Formula, Symmetry, System, Functional, Remark, Result, experimental value
AgS2TaO7, Cmcm, "under biaxial strain of +1.6% in the (100) plane, other dimensions fixed", r²SCAN+D3(BJ), -, reciprocal of the direction-averaged inverse hole effective mass 3.943 mₑ, -
PbSnSi4CGe5, R3, biaxially strained by +2.4% in the (0001) plane, PET-MAD-S 1.6 (machine-learned potential), -, strain energy per atom 11.23 meV per atom; average in-plane stress (σ_xx + σ_yy)/2 (tensile > 0) 3.365 GPa, -
Ti5Al15La3O37, Cc, -, DFT (PBEsol), -, "calculated direct gap E_g,dir 1.524 eV", -
full-Heusler GaMnCo2, -, -, DFT-LDA, -, magnetic moment per atom 1.01 μ_B/atom, "saturation moment per atom 1 μB (L21 full Heusler, single crystal, SQUID magnetometry)"
Ni2Pt2CoFe3, Pmmm, under uniaxial strain of +1.5% in the [100] direction, DFT (PBEsol), -, magnetic moment per atom 1.48 μ_B/atom, -
Ce2AsCl2I, P4mm, under uniaxial strain of +3% in the [001] direction, DFT-LDA, -, mean density of states in a window of roughly ±0.2 eV centred on E_F 3.747 states/eV per atom; spin polarisation near the Fermi level 96.72 %; maximum site-projected spin moment 0.997 μ_B, -
W6NbTa, P4/mmm, biaxially strained by +3% in the (001) plane, DFT-LDA, "doubtful: the k-mesh, or the interpolation on it, may be too coarse", mean density of states in a window of roughly ±0.2 eV centred on E_F 0.398 states/eV per atom, -
TiZr2HfS8, C222, -, WC, -, ΔH_f -1.49 eV atom⁻¹, -